Hf3ZrO8 (P1), +1.5% biaxial strain in the (001) plane
functional: MACE-MPA-0 (machine-learned potential)
volume: 11.6 Å³/atom

Ge1 Si3 Ti3 Zr1 (#6)
functional: LDA
volume: 15.3 Å³/atom

MgCu2-type lanthanum dialuminide
functional: PET-OMat-S (machine-learned potential)
volume: 22.6 Å³/atom

Cu2InAlO4 (C2/m), +1.6% uniaxial strain along [010]
functional: PET-MAD-S 1.6 (machine-learned potential)
volume: 11.9 Å³/atom

ordered CuS0.5Se0.5 (#187), at p = 4 GPa
functional: SevenNet-0 (machine-learned potential)
volume: 15.2 Å³/atom

ordered In0.5Al0.5N (#166)
functional: PET-MAD-S 1.6 (machine-learned potential)
volume: 10.4 Å³/atom

ZrCoAs (F-43m)
functional: PBE
volume: 16.6 Å³/atom

rutile (titanium dioxide), uniaxial strain ε = -0.75% along [001]
functional: GFN1-xTB (tight binding)
volume: 9.2 Å³/atom
experiment: unstrained TiO2 (P42/mnm): volume 10.39 Å³/atom (diffraction)

tetragonal barium titanate (#99), +2% isotropic strain within the (110) plane
functional: MACE-MPA-0+D3(BJ) (machine-learned potential)
volume: 13.4 Å³/atom
experiment: unstrained BaTiO3 (P4mm): volume 12.85 Å³/atom (diffraction)

C1 Ge4 Si3 Sn2 (#44)
functional: PET-OMAD-S (machine-learned potential)
volume: 21.2 Å³/atom

CdBi2 (I4122)
functional: PBE
volume: 36.2 Å³/atom

ordered Sn0.1Si0.4Ge0.5 (#119), uniaxial strain ε = -1% along [001]
functional: PBEsol
volume: 22.4 Å³/atom

Al1 B7 N8 (#44)
functional: rev-vdW-DF2
volume: 9.7 Å³/atom

O4 Ti1 W1 (#65), uniaxial strain ε = +2.4% along [010]
functional: CHGNet 0.3.0 (machine-learned potential)
remark: doubtful: it relaxed to a cell whose proportions differ from the given one's by over 8%
volume: 11.8 Å³/atom

Cd4 S1 Se1 Te2 (#6), +2.4% isotropic strain within the (001) plane
functional: PET-OMAD-S (machine-learned potential)
volume: 30.8 Å³/atom

As3 Cu1 Mg4 (#187), at p = 2 GPa
functional: SevenNet-0 (machine-learned potential)
volume: 20.2 Å³/atom